Task: estimate the DFT-PBEsol result for ordered V<sub>3</sub>Al<sub>0.5</sub>Ga<sub>0.5</sub> (P-4m2) (SL with (m, n) = (2, 2)) (remark: doubtful).
Answer: magnetic moment per atom 0.1 Bohr magnetons per atom

Task: estimate the mBEEF result for CoNiAu<sub>2</sub>Cu<sub>2</sub>In<sub>2</sub> (P-4m2) (SL with (m, n) = (1, 1)) (remark: not the ground state).
Answer: magnetic moment per atom 0.2 Bohr magnetons per atom

Q: What does TM give for MnIr3 (P63/mmc) (remark: not the ground state)?
A: The magnetic moment per atom is 0.5 Bohr magnetons per atom.

Task: estimate the DFT (LDA) result for Ti<sub>2</sub>Co<sub>4</sub>CuRh (P4/mmm) (SL with (m, n) = (2, 2)).
Answer: magnetic moment per atom 0.1 Bohr magnetons per atom

Task: estimate the DFT-HSE06 result for L12 FePt3 (Pm-3m) (remark: not the ground state).
Answer: magnetic moment per atom 1.3 Bohr magnetons per atom
Experiment gives FePt3 (disordered, Fm-3m) a saturation moment per atom of 1 μB (disordered by plastic deformation, 24.9 at.% Fe).

Task: estimate the DFT-HSE06 result for L12 PtNi<sub>3</sub> (Pm-3m).
Answer: magnetic moment per atom 0.7 Bohr magnetons per atom
In experiments on it, the saturation moment per atom is 0.415 μB (Cu3Au type, 0 K, ordered state).

Q: What does TASK give for RbNdS<sub>2</sub> (R-3m)?
A: The magnetic moment per atom is 0.8 Bohr magnetons per atom.

Task: estimate the DFT-r2SCAN result for FeCoRuGe (F-43m) (SL with (m, n) = (1, 1)).
Answer: magnetic moment per atom 1.2 Bohr magnetons per atom
In the lab, FeCoRuGe (F-43m) shows a saturation moment per atom of 1.25 μB (5 K, isothermal magnetisation).